Calculated properties

compound & symmetry & system & experiment & theory & result \\
\hline
Ti₃S & P6₃22 & - & - & GGA-PBEsol & shear modulus (Hill average) 33.83 GPa; Young's modulus (Hill average) 93.33 GPa; elastic constant C11 188.0 GPa; elastic constant C12 99.26 GPa; elastic constant C13 103.9 GPa; elastic constant C33 169.7 GPa \\
MoZr₄CN₄ & Imm2 & - & - & MACE-MPA-0 (machine-learned potential) & shear modulus (Hill average) 123.5 GPa; Young's modulus (Hill average) 319.1 GPa; Poisson's ratio (Hill average) 0.292; longitudinal speed of sound in a polycrystal 7.579 km/s; transverse speed of sound in a polycrystal 4.107 km/s; elastic Debye temperature 596.0 K \\
TaSb & P213 & - & - & PET-OMat-S (machine-learned potential) & shear modulus (Hill average) 50.73 GPa; Young's modulus (Hill average) 135.6 GPa; elastic constant C11 195.9 GPa; elastic constant C12 109.4 GPa; elastic constant C44 56.41 GPa; Poisson's ratio (Hill average) 0.337 \\
Ru₂PdCu₃Fe₆ & P4/mmm & - & - & PET-OMat-S (machine-learned potential) & shear modulus (Hill average) 75.34 GPa; Young's modulus (Hill average) 195.0 GPa; elastic constant C11 289.1 GPa; elastic constant C12 69.66 GPa; elastic constant C13 131.7 GPa; elastic constant C33 186.7 GPa \\
CaMgSb2 & I4/mmm & - & - & SG4 & shear modulus (Hill average) 30.45 GPa; Young's modulus (Hill average) 73.51 GPa; elastic constant C11 91.28 GPa; elastic constant C12 38.32 GPa; elastic constant C13 17.90 GPa; elastic constant C33 60.33 GPa \\
MgCs₂I₄ & P2₁/m & - & - & r²SCAN & shear modulus (Hill average) 3.43 GPa; Young's modulus (Hill average) 8.91 GPa; Poisson's ratio (Hill average) 0.299; longitudinal speed of sound in a polycrystal 1.780 km/s; transverse speed of sound in a polycrystal 0.952 km/s \\
TaNb2Se6H3 & Cc & - & - & rVV10 & shear modulus (Hill average) 30.68 GPa; Young's modulus (Hill average) 77.09 GPa; highest zone-centre vibration of the computed cell 1216 cm⁻¹; energy relative to the Cm order with 67% unlike pairs 0.000 meV/atom; Poisson's ratio (Hill average) 0.257 \\
Fe₂Ca₃O₅I₂ & I4/mmm & - & - & MACE-MPA-0 (machine-learned potential) & shear modulus (Hill average) 23.21 GPa; Young's modulus (Hill average) 60.07 GPa; elastic constant C11 113.2 GPa; elastic constant C12 70.45 GPa; elastic constant C13 20.04 GPa; elastic constant C33 51.45 GPa \\
NiPt₂Fe₃ & C2/m & - & - & MACE-MPA-0 (machine-learned potential) & shear modulus (Hill average) 72.89 GPa; Young's modulus (Hill average) 194.9 GPa; Poisson's ratio (Hill average) 0.337; longitudinal speed of sound in a polycrystal 4.826 km/s; transverse speed of sound in a polycrystal 2.392 km/s; elastic Debye temperature 336.6 K \\
InPd₆Y₂ & P3̄m1 & - & - & SevenNet-0 (machine-learned potential) & shear modulus (Hill average) 9.06 GPa; Young's modulus (Hill average) 26.39 GPa; elastic constant C11 135.4 GPa; elastic constant C12 92.52 GPa; elastic constant C13 87.53 GPa; elastic constant C33 113.9 GPa \\
Zr4AlIn & Cm & - & - & PET-OMat-S (machine-learned potential) & shear modulus (Hill average) 49.92 GPa; Young's modulus (Hill average) 128.1 GPa; highest zone-centre vibration of the computed cell 285.7 cm⁻¹; energy relative to the P-6m2 order -6.635 meV/atom; Poisson's ratio (Hill average) 0.283; longitudinal speed of sound in a polycrystal 5.040 km/s \\
GaCo₃C & Pm3̄m & - & - & HSE06 & shear modulus (Hill average) 111.2 GPa; Young's modulus (Hill average) 292.7 GPa; elastic constant C11 452.6 GPa; elastic constant C12 172.9 GPa; elastic constant C44 95.26 GPa; Poisson's ratio (Hill average) 0.317 \\
Pd₂Co₉Fe & P3m1 & fixed FeCo₉Ni₂ cell & - & EAM (force field) & shear modulus (Hill average) 68.40 GPa; Young's modulus (Hill average) 187.3 GPa; elastic constant C11 338.3 GPa; elastic constant C12 222.3 GPa; elastic constant C13 156.4 GPa; elastic constant C33 395.8 GPa \\
MoCrHf₂N₂ & Amm2 & - & - & PET-OMat-S (machine-learned potential) & shear modulus (Hill average) 85.01 GPa; Young's modulus (Hill average) 224.9 GPa; Poisson's ratio (Hill average) 0.323; longitudinal speed of sound in a polycrystal 5.388 km/s; transverse speed of sound in a polycrystal 2.758 km/s; elastic Debye temperature 389.2 K \\
half-Heusler HfNiSn & F-43m & - & shear modulus 65.9 GPa (half-Heusler, isotropic polycrystal, printed as c44, RUS), Young's modulus 161.1 GPa (half-Heusler, polycrystal, RUS) & GGA-PBEsol & shear modulus (Hill average) 84.38 GPa; Young's modulus (Hill average) 210.7 GPa; elastic constant C11 264.1 GPa; elastic constant C12 77.21 GPa; elastic constant C44 78.84 GPa \\
CaSrNI & P6̄m2 & - & - & PET-OMat-S (machine-learned potential) & shear modulus (Hill average) 26.98 GPa; Young's modulus (Hill average) 67.49 GPa; energy relative to the R-3m structure -2.26 meV/atom; Poisson's ratio (Hill average) 0.251; longitudinal speed of sound in a polycrystal 4.285 km/s; transverse speed of sound in a polycrystal 2.472 km/s \\
Ti₄Cu₅Pt & P3m1 & - & - & MACE-MPA-0 (machine-learned potential) & shear modulus (Hill average) 15.31 GPa; Young's modulus (Hill average) 44.14 GPa; elastic constant C11 134.9 GPa; elastic constant C12 128.2 GPa; elastic constant C13 98.88 GPa; elastic constant C33 215.9 GPa \\
CoAu₅ & Cmmm & - & - & SevenNet-0 (machine-learned potential) & shear modulus (Hill average) 12.22 GPa; Young's modulus (Hill average) 35.65 GPa; Poisson's ratio (Hill average) 0.458; longitudinal speed of sound in a polycrystal 3.070 km/s; transverse speed of sound in a polycrystal 0.853 km/s; elastic Debye temperature 112.2 K \\
ZnIr₇ & Fm3̄m & - & - & GGA-PBEsol & shear modulus (Hill average) 180.1 GPa; Young's modulus (Hill average) 461.2 GPa; elastic constant C11 511.0 GPa; elastic constant C12 270.4 GPa; elastic constant C44 236.0 GPa; Poisson's ratio (Hill average) 0.281 \\
Au₂Ru₃Sc₆ & Immm & - & - & PET-OMat-S (machine-learned potential) & shear modulus (Hill average) 36.17 GPa; Young's modulus (Hill average) 97.65 GPa; Poisson's ratio (Hill average) 0.350; longitudinal speed of sound in a polycrystal 4.498 km/s; transverse speed of sound in a polycrystal 2.161 km/s; elastic Debye temperature 271.8 K \\
In₄Fe₄Co₄Zr₃Hf & P4̄3m & - & - & MACE-MPA-0 (machine-learned potential) & shear modulus (Hill average) 59.71 GPa; Young's modulus (Hill average) 154.8 GPa; elastic constant C11 175.5 GPa; elastic constant C12 102.6 GPa; elastic constant C44 83.16 GPa; Poisson's ratio (Hill average) 0.297 \\
Mg6SnSiNF & F-43m & - & - & r²SCAN & shear modulus (Hill average) 46.00 GPa; Young's modulus (Hill average) 113.4 GPa; elastic constant C11 131.0 GPa; elastic constant C12 40.32 GPa; elastic constant C44 46.45 GPa; Poisson's ratio (Hill average) 0.232 \\
In₅As₂Sb₃ & R3̄m & - & - & PET-OMAD-S (machine-learned potential) & shear modulus (Hill average) 18.65 GPa; Young's modulus (Hill average) 50.38 GPa; elastic constant C11 85.12 GPa; elastic constant C12 35.00 GPa; elastic constant C13 47.82 GPa; elastic constant C33 73.98 GPa \\
HfZrS3Se & Pm & - & - & rev-vdW-DF2 & shear modulus (Hill average) 25.53 GPa; Young's modulus (Hill average) 62.04 GPa; Poisson's ratio (Hill average) 0.215 \\
CaBa₃Ge₂O₈ & P3̄m1 & - & - & MACE-MPA-0 (machine-learned potential) & shear modulus (Hill average) 36.33 GPa; Young's modulus (Hill average) 93.11 GPa; elastic constant C11 113.7 GPa; elastic constant C12 47.95 GPa; elastic constant C13 39.67 GPa; elastic constant C33 162.2 GPa \\
Hf₄Sb₂AsP & P3̄m1 & - & - & SevenNet-0 (machine-learned potential) & shear modulus (Hill average) 28.65 GPa; Young's modulus (Hill average) 78.90 GPa; elastic constant C11 123.1 GPa; elastic constant C12 84.31 GPa; elastic constant C13 105.7 GPa; elastic constant C33 153.8 GPa \\
BaSe (barium monoselenide) & P6₃/mmc & - & - & PET-OMAD-S (machine-learned potential) & shear modulus (Hill average) 17.39 GPa; Young's modulus (Hill average) 45.08 GPa; elastic constant C11 52.52 GPa; elastic constant C12 30.73 GPa; elastic constant C13 20.17 GPa; elastic constant C33 87.68 GPa \\
BaAu2SiS3Se & P1 & - & - & MACE-MPA-0 (machine-learned potential) & shear modulus (Hill average) 6.28 GPa; Young's modulus (Hill average) 17.00 GPa; Poisson's ratio (Hill average) 0.352; longitudinal speed of sound in a polycrystal 2.212 km/s; transverse speed of sound in a polycrystal 1.057 km/s; elastic Debye temperature 117.8 K \\
Pt₂SnS₃Se₃ & P3m1 & - & - & rVV10 & shear modulus (Hill average) 26.08 GPa; Young's modulus (Hill average) 66.05 GPa; elastic constant C11 150.3 GPa; elastic constant C12 45.12 GPa; elastic constant C13 26.48 GPa \\
AuK₄I₂Cl & Imma & - & - & PET-OMAD-S (machine-learned potential) & shear modulus (Hill average) 6.35 GPa; Young's modulus (Hill average) 16.60 GPa; highest zone-centre vibration of the computed cell 134.9 cm⁻¹; energy relative to the P-1 order -6.432 meV/atom; Poisson's ratio (Hill average) 0.307; longitudinal speed of sound in a polycrystal 2.552 km/s \\
SC16 GaAs & Pa-3 & - & GaAs (F-43m): shear modulus 46.6 GPa, Young's modulus 117 GPa; GaAs (sphalerite, F-43m): Poisson's ratio 0.29 & r²SCAN & shear modulus (Hill average) 50.35 GPa; Young's modulus (Hill average) 121.0 GPa; elastic constant C11 134.6 GPa; elastic constant C12 34.03 GPa; elastic constant C44 50.38 GPa; Poisson's ratio (Hill average) 0.202 \\
TlY₃Mg₂ & P3̄m1 & - & - & SevenNet-l3i5 (machine-learned potential) & shear modulus (Hill average) 15.81 GPa; Young's modulus (Hill average) 42.58 GPa; elastic constant C11 74.85 GPa; elastic constant C12 36.93 GPa; elastic constant C13 26.93 GPa; elastic constant C33 84.20 GPa \\